{"compound": "MgSnGe₂Sb₄", "space_group": "Cm", "system": "+1.5% uniaxial strain along [010]", "method": "DFT-PBE", "density of states within about 0.2 eV of the Fermi energy [states/eV per atom]": 0.390, "stress along the uniaxial loading direction (positive for tension) [GPa]": 1.074}
{"compound": "ordered Sn₀.₂₅Ge₀.₇₅S₀.₅Se₀.₅", "space_group": "Pm", "system": "+2.4% biaxial strain in the (001) plane", "method": "DFT (r2SCAN)", "calculated band gap [eV]": 1.3}
{"compound": "ilmenite-type LiNbO3", "space_group": "R-3", "system": "+1.2% biaxial strain in the (0001) plane", "method": "DFT-PBEsol", "calculated minimum direct band gap [eV]": 3.949, "experiment": "unstrained LiNbO3 (R3c): smallest direct gap = 4.3 eV (single crystal, 298 K, direct transition)"}
{"compound": "TaVN₂", "space_group": "P6̄m2", "system": "+2.4% biaxial strain in the (10-10) plane", "method": "WC", "remark": "doubtful", "density of states within about 0.2 eV of the Fermi energy [states/eV per atom]": 0.079}
{"compound": "ordered ZnS₀.₆Te₀.₄", "space_group": "R3m", "system": "-2% uniaxial strain along [11-20]", "method": "Stillinger-Weber (force field)", "mean atomic volume [Å³/atom]": 23}
{"compound": "Ag2ZnSnS4", "space_group": "I-42m", "system": "+0.75% biaxial strain in the (110) plane", "method": "DFT-PBE", "calculated band gap [eV]": 0.2}
{"compound": "Sc₃SbSe₃Te₃", "space_group": "Cm", "method": "DFT-PBEsol", "mean atomic volume [Å³/atom]": 27}
{"compound": "Ti₈CN₃", "space_group": "P2/m", "system": "+1.5% uniaxial strain along [010]", "method": "DFT-PBEsol", "calculated band gap [eV]": 0.0}
{"compound": "GaAlNP", "space_group": "Pmm2", "method": "DFT (r2SCAN)", "formation energy [eV/atom]": -0.6}
{"compound": "Ge3Si5", "space_group": "Pmm2", "system": "+3% biaxial strain in the (001) plane, other dimensions held", "method": "DFT-PBEsol", "energy relative to the unstrained structure [meV atom⁻¹]": 21.90, "⟨σ∥⟩ (tension positive) [GPa]": 5.210}
{"compound": "2H-CuGaO₂", "method": "AM05", "calculated minimum direct band gap [eV]": 1.684, "experiment": "CuGaO2 (Pna21): optical gap = 1.47 eV (at an unstated temperature, by diffuse reflectance, on a powder)"}
{"compound": "ordered Sc₀.₅Al₀.₅N", "space_group": "R3m", "method": "DFT-PBE", "calculated minimum direct band gap [eV]": 3.143}
{"compound": "TiMoTe4", "space_group": "P21/m", "system": "+3% biaxial strain in the (001) plane, other dimensions held", "method": "PBE+D3(BJ)", "average nearest-neighbor distance [Å]": 2.748, "minimum distance from Te to its nearest neighbors [Å]": 2.696, "maximum distance from Te to its first-shell neighbors [Å]": 2.866}
{"compound": "InAlN2", "space_group": "Cm", "method": "DFT-PBEsol", "incompressibility [GPa]": 164}
{"compound": "ordered Zr₀.₂₅Hf₀.₇₅Si", "space_group": "Pm", "system": "-1.2% biaxial strain in the (001) plane", "method": "DFT-PBE", "density of states within about 0.2 eV of the Fermi energy [states/eV per atom]": 0.235, "energy relative to the unstrained structure [meV atom⁻¹]": 4.496, "⟨σ∥⟩ (tension positive) [GPa]": -3.427}
{"compound": "BiFeO₃", "space_group": "R3c", "system": "+1.5% biaxial strain in the (0001) plane", "method": "DFT-PBEsol", "remark": "not the ground state", "lattice strain perpendicular to the (0001) planes [%]": -1.493}